Computed values

Task: estimate the r2SCAN+D3(BJ)-ATM result for SnSiO4 (F-43m).
Answer: mean atomic volume 22 Å3/atom

Q: What does GFN1-xTB (tight binding) give for ordered AlAs₀.₇₅Sb₀.₂₅ (R3m, no. 160) (+1.2% biaxial strain in the (10-10) plane)?
A: The mean atomic volume is 23 Å3/atom.

Task: estimate the revTPSS result for rocksalt InP (Fm3̄m, no. 225).
Answer: mean atomic volume 21 Å3/atom
When InP (F-43m) is measured, the volume is 25.03 Å³/atom (diffraction).

Q: What does r²SCAN give for gamma-Ge₃N₄ (Fd3̄m, no. 227)?
A: The mean atomic volume is 10 Å3/atom.

Task: estimate the r2SCAN+SOC result for cotunnite-type PbF₂.
Answer: mean atomic volume 16 Å3/atom
As measured, it has a volume of 16.01 Å³/atom (diffraction).

Q: What does GGA-PBE give for BiSbSe3 (Cc) (-2% biaxial strain in the (100) plane)?
A: The mean atomic volume is 30 Å3/atom.

Task: estimate the PBEsol+D3(BJ) result for GeC (P63/mmc) (started as P63/mmc).
Answer: mean atomic volume 17 Å3/atom

Task: estimate the DFT-LDA result for MgSnS₂ (P4mm, no. 99).
Answer: mean atomic volume 23 Å3/atom

Q: What does GGA-PBEsol give for YSc₃InN₅ (Cm, no. 8) (-1% biaxial strain in the (010) plane)?
A: The mean atomic volume is 12 Å3/atom.

Task: estimate the PET-OMat-S (machine-learned potential) result for Pt2Ge (P63/mmc) (at 4.5 GPa).
Answer: mean atomic volume 16 Å3/atom

Task: estimate the SevenNet-0 (machine-learned potential) result for TiSiO₄ (Cmmm, no. 65).
Answer: mean atomic volume 9 Å3/atom

Task: estimate the GGA-PBE result for NbWSi₄ (Amm2, no. 38) (+1.2% biaxial strain in the (010) plane).
Answer: mean atomic volume 15 Å3/atom

Q: What does GGA-PBE give for VSi₂ (I4/mmm, no. 139)?
A: The mean atomic volume is 13 Å3/atom.
Experimentally, VSi2 (P6422) has a volume of 12.82 Å³/atom (diffraction).

Q: What does PET-MAD-S 1.6 (machine-learned potential) give for KNaI2 (R-3m) (-3% biaxial strain in the (0001) plane)?
A: The mean atomic volume is 37 Å3/atom.

Task: estimate the GFN1-xTB (tight binding) result for ordered Ga₀.₅Al₀.₅P (P3m1, no. 156) (+1% uniaxial strain along [1-100]).
Answer: mean atomic volume 22 Å3/atom

Task: estimate the GGA-PBEsol result for ZrNbTi₂Si₄ (Pmmm, no. 47) (at 2.5 GPa).
Answer: mean atomic volume 15 Å3/atom